DFT results

Task: estimate the GFN1-xTB (tight binding) result for C-site N in tetragonal Si$_{2}$CGe (P$\bar{4}$m2, No. 115) (1-in-8 replacement).
Answer: average DOS within approximately ±0.4 eV of the Fermi level 0.097 states/eV per atom

Q: What does DFT-LDA give for hexagonal Ti$_{6}$SeS$_{5}$ (P$\bar{6}$m2, No. 187) (remark: doubtful: the average over energy may be far from the value at the Fermi level itself, and can even change the other way)?
A: The average DOS within approximately ±0.4 eV of the Fermi level is 0.577 states/eV per atom.

Task: estimate the DFT-LDA result for the (0 1 0) facet of triclinic Cu$_{2}$Al$_{5}$ (P$\bar{1}$, No. 2) (11.3-Å-thick slab).
Answer: computed bandgap energy 0.00 eV

Q: What does HSE06@PBE give for MgZnTe2 (P3m1)?
A: The computed bandgap energy is 2.18 eV.

Q: What does r2SCAN meta-GGA give for the (0 1 0) facet of monoclinic ordered Cd$_{0.5}$Zn$_{0.5}$O (Cm, No. 8) (5.1-Å-thick slab)?
A: The electron affinity (EA) is 4.55 eV.

Q: What does DFT (PBE) give for the (11-20) surface of HfSiC2 (R3m) (9.9 Å film)?
A: The valence band maximum below the vacuum level is 3.71 eV.

Task: estimate the rVV10 result for a 2D form of bulk Janus 3R-MoSSe (4 layers thick).
Answer: energy of cleavage 0.57 J/m²

Task: estimate the DFT (PBEsol) result for the (1 0 0) facet of tetragonal Ga$_{2}$InPAs$_{2}$ (I$\bar{4}$m2, No. 119) (4.0-Å-thick slab).
Answer: surface energy per unit area 0.54 J/m²

Task: estimate the PET-MAD-S 1.6 (machine-learned potential) result for Sb-site Si in rhombohedral GeSb$_{2}$Te$_{4}$ (R$\bar{3}$m, No. 166) (1-in-8 replacement).
Answer: ΔE$_{sub}$ 0.46 eV

Q: What does HSE03 give for a 2D form of rhombohedral ordered In$_{0.5}$Ga$_{0.5}$S$_{0.5}$Se$_{0.5}$ (R3m, No. 160) (2 layers thick)?
A: The computed bandgap energy is 1.86 eV.

Q: What does r2SCAN meta-GGA give for a neutral N vacancy in trigonal Ga$_{2}$NAs (P3m1, No. 156) (calculated in a cell of 36 atoms)?
A: The mean outward NN displacement Δr around the defect is -0.253 Å and the maximum displacement of a host atom from its unrelaxed position is 1.675 Å.

Q: What does r2SCAN meta-GGA give for the (0 1 0) facet of orthorhombic CaMgSi (Pnma, No. 62) (11.0-Å-thick slab)?
A: The valence band maximum below the vacuum level is 3.52 eV.

Task: estimate the DFT (PBE) result for the (1 1 1) facet of L12 AlFe$_{3}$ (Pm$\bar{3}$m, No. 221) (4.2-Å-thick slab).
Answer: average DOS within approximately ±0.2 eV of the Fermi level 1.105 states/eV per atom, electron spin polarization in an energy window around E$_{F}$ -57.78 % and maximum site-projected spin moment 2.423 μ_B

Q: What does DFT (PBE) give for C15 MgZn2 (Fd-3m) (remark: doubtful: the k-mesh, or the interpolation on it, may be too coarse)?
A: The average DOS within approximately ±0.4 eV of the Fermi level is 0.297 states/eV per atom.

Task: estimate the DFT (PBEsol) result for a neutral Cu vacancy in cubic Cu$_{2}$O (Pn$\bar{3}$m, No. 224) (calculated in a cell of 24 atoms).
Answer: mean outward NN displacement Δr around the defect -0.189 Å and maximum displacement of a host atom from its unrelaxed position 0.189 Å

Q: What does PBE+D3(BJ) give for a sheet of HfZrS3Se (Cm) (1 layer)?
A: The energy of cleavage is 0.40 J/m².

Q: What does DFT (PBE) give for the (100) surface of tetragonal ZrOS (P4/nmm) (19.9 Å film)?
A: The valence band maximum below the vacuum level is 5.85 eV.

Q: What does DFT (PBEsol) give for a (101) film of Hg (about 12 Å thick)?
A: The average DOS within approximately ±0.2 eV of the Fermi level is 0.235 states/eV per atom.

Q: What does rev-vdW-DF2 give for hexagonal ZrN (P6$_{3}$/mmc, No. 194) (remark: doubtful)?
A: The mean Fermi speed is 4.669 10⁵ m/s.

Q: What does TPSS give for the (11-20) surface of LiBiO3 (R-3c) (8.2 Å film)?
A: The electron affinity (EA) is 6.99 eV.

Task: estimate the DFT (PBEsol) result for monoclinic BiSbS$_{3}$ (C2, No. 5).
Answer: lattice parameter along the a axis 9.876 Å, unit-cell edge length b 7.457 Å and lattice constant c 6.900 Å

Task: estimate the WC result for Bi substituting for Ti (site 1 of 2) in HfTi2NbN4 (P3m1) (1 in 8) (remark: doubtful: it includes the strain energy of another functional's geometry).
Answer: ΔE$_{sub}$ 8.45 eV

Q: What does PW91 give for the (11$\bar{2}$0) facet of hexagonal HfTi$_{2}$ (P$\bar{6}$m2, No. 187) (9.3-Å-thick slab)?
A: The average DOS within approximately ±0.2 eV of the Fermi level is 1.538 states/eV per atom.

Q: What does PET-MAD-S 1.6 (machine-learned potential) give for rhombohedral MgIn (R$\bar{3}$m, No. 166)?
A: The cell volume per atom is 22.7 Å³ per atom.
As measured, MgIn (P4/mmm) has a volume of 23.03 Å³/atom (diffraction).